Computed values

crystal	space group	case	functional	average volume per atom [Å³/atom]	experimental value
AlCuAgSc	F-43m	-	r2SCAN	16.2	-
ordered Mg0.375Hg0.375Zn0.25O	P4mm	-	MACE-MPA-0 (machine-learned potential)	12.4	-
Ag3Sn	Pm-3m	-	PBEsol	18.2	Ag3Sn (Pmmn): volume 18.49 Å³/atom (diffraction)
ordered CoNiAs0.25P0.75	I4mm	-	MACE-MPA-0 (machine-learned potential)	11.5	-
Ba2Al3GaO8	P1	-	PBEsol	15.0	-
Cs3Fr3H2F4	C2/m	-	r2SCAN	29.7	-
rutile SnO2	P42/mnm	+1% isotropic strain within the (100) plane	HSE06	12.1	unstrained SnO2 (P42/mnm): volume 11.91 Å³/atom (diffraction)
TeCl	C2/m	-	r2SCAN+D3(BJ)-ATM	29.9	-
zinc-blende GaN	-	-1.5% axial strain in the [111] direction	GFN1-xTB (tight binding)	12.8	unstrained GaN (P63mc): volume 11.52 Å³/atom (diffraction)
RuAsP	Pmn21	+3% biaxial strain in the (001) plane	BEEF-vdW	16.9	-
SnAu2Sb	R-3m	-1.5% isotropic strain within the (11-20) plane	optB88-vdW	24.4	-
Zn6SSeTe4	P3m1	-	Stillinger-Weber (force field)	26.0	-
Pt2ZrS2Te4	P3m1	+2.25% isotropic strain within the (0001) plane	r2SCAN+rVV10+SOC	24.6	-
β-PbO2	P42/mnm	+0.5% isotropic strain within the (110) plane	PBEsol	14.3	unstrained PbO2 (P42/mnm): volume 13.88 Å³/atom (diffraction)
AuAsTe4	C2/m	-	MACE-MPA-0 (machine-learned potential)	27.4	-
Ga2B2P3Sb	R3m	-	LDA	17.0	-